In experiments on unstrained In0.5Ga0.5P (alloy, F-43m), the band gap is 1.9 eV (298 K, direct, random alloy (disordered Ga/In)). Within HSE06@PBE, ordered In$_{0.5}$Ga$_{0.5}$P in No. 31 (+2% uniaxial strain along [100]) is found to have a calculated band gap of 1.79 eV.

In the lab, Ga2Se3 (β, Cc) shows a band gap of 1.98 eV (300 K, indirect, optical absorption). Ga2Se3 in P6122 was studied in HSE06@PBE, where its calculated band gap equals 2.08 eV.

IrMn in No. 123 (+1.5% uniaxial strain along [110]) was studied in PBE, where its calculated band gap equals 0.00 eV.

A two-dimensional crystal of WVSe$_{2}$Te$_{2}$ was studied in RPBE, where its calculated band gap equals 0.00 eV.

Experimentally, Cs4PbCl6 (R-3c) has an optical gap of 4.17 eV (polycrystal, optical absorption). Within HSE06@PBE, Cs$_{4}$PbCl$_{6}$ in No. 167 is found to have a calculated band gap of 5.27 eV.

Within HSE06@PBE, ordered Hf$_{0.5}$Zr$_{0.5}$O$_{2}$ in No. 115 (+2.4% uniaxial strain along [001]) is found to have a calculated band gap of 6.38 eV.

Within r2SCAN, BaHfS$_{3}$ in No. 140 is found to have a calculated band gap of 1.62 eV.

In experiments on GeSb4Te7 (amorphous), the optical gap is 0.5 eV (film, optical transmission). Within PBE0@PBE, hexagonal GeSb4Te7 in P-3m1 (remark: doubtful: the step to a band edge, which was taken from another method's bands, may not hold here) is found to have a calculated band gap of 0.71 eV.

orthorhombic ZnSiN$_{2}$ (-2% uniaxial strain along [001]) was studied in HSE06, where its calculated band gap equals 4.96 eV.

BaAlPb in No. 187 was studied in vdW-DF2, where its calculated band gap equals 0.00 eV.

CuPt-ordered Ga$_{0.5}$Al$_{0.5}$As was studied in GW (G0W0 from PBEsol), where its calculated band gap equals 0.64 eV.

WMo$_{2}$Se$_{6}$ in No. 156 (on the lattice of WMo2S6) was studied in PBE, where its calculated band gap equals 0.58 eV.

GaNbO$_{4}$ in No. 12 (+1.5% biaxial strain in the (010) plane, other dimensions held) was studied in r2SCAN, where its calculated band gap equals 3.95 eV.

Within HSE06, Ag$_{2}$LiScCl$_{6}$ in No. 225 (at 4.5 GPa) is found to have a calculated band gap of 3.06 eV.

Within PBEsol, Cu$_{2}$CdSiO$_{4}$ in No. 164 is found to have a calculated band gap of 0.00 eV.

Within rev-vdW-DF2, Ge$_{2}$Sc$_{2}$Te$_{5}$ in No. 164 (P-3m1 order with 29% unlike pairs) is found to have a calculated band gap of 0.64 eV.

Within PBE, Tl2LiInCl6 in P-3m1 (+2% uniaxial strain along [0001], other dimensions held) is found to have a calculated band gap of 3.59 eV.

Within r2SCAN, Ga$_{4}$N$_{3}$P in No. 215 (remark: doubtful: the gap is so narrow that the bands may be crossed or inverted) is found to have a calculated band gap of 0.13 eV.

Li$_{5}$AgO$_{2}$S in No. 123 (-0.75% uniaxial strain along [100]) was studied in PBE0@PBE, where its calculated band gap equals 4.28 eV.

In the lab, unstrained SiO2 (phase not stated) shows a band gap of 8.95 eV. SiO2 in Ima2 (+1.5% biaxial strain in the (001) plane, other dimensions held) was studied in PBEsol, where its calculated band gap equals 5.63 eV.

In$_{3}$GaSe$_{2}$S$_{2}$ in No. 156 (at 1.5 GPa) was studied in HSE06@PBE, where its calculated band gap equals 1.28 eV.

Within HSE06@PBE, Ge2Si3C5 in P3m1 is found to have a calculated band gap of 2.73 eV.

PbZrO$_{3}$ in No. 99 was studied in HSE06, where its calculated band gap equals 3.20 eV.

Within PBE+D3(BJ), V$_{2}$Pt$_{3}$SSe$_{9}$ in No. 156 (+2.25% shear strain between [0001] and [1-100]) is found to have a calculated band gap of 0.00 eV.

Measurements on NbO2 (I41/a) find a band gap of 0.88 eV. NbO$_{2}$ in No. 164 was studied in LDA, where its calculated band gap equals 0.00 eV.

Within LDA, Pb$_{2}$TiMnO$_{6}$ in No. 123 (-2.4% uniaxial strain along [110], other dimensions held) is found to have a calculated band gap of 0.00 eV.

CaGa$_{2}$P$_{2}$ in No. 194 (+1.6% biaxial strain in the (0001) plane) was studied in HSE06@PBE, where its calculated band gap equals 0.65 eV.

Within revPBE, CoPtPd2Si4 in Pm (+0.75% uniaxial strain along [001]) is found to have a calculated band gap of 0.00 eV.

In experiments on CaCl2 (Pnnm), the band gap is 10.5 eV (single crystal, XPS and quantum yield). Within HSE06@PBE, CaCl$_{2}$ in No. 166 is found to have a calculated band gap of 6.87 eV.

HfZrSn$_{3}$S$_{5}$Se$_{5}$ in No. 156 was studied in r²SCAN+rVV10, where its calculated band gap equals 0.67 eV.

Y$_{2}$ScIn$_{3}$N$_{6}$ in No. 5 was studied in HSE06, where its calculated band gap equals 2.34 eV.

As measured, ZnS (F-43m) has a band gap of 3.7 eV (sphalerite, 0 K). zinc-blende ZnS was studied in PBEsol, where its calculated band gap equals 2.09 eV.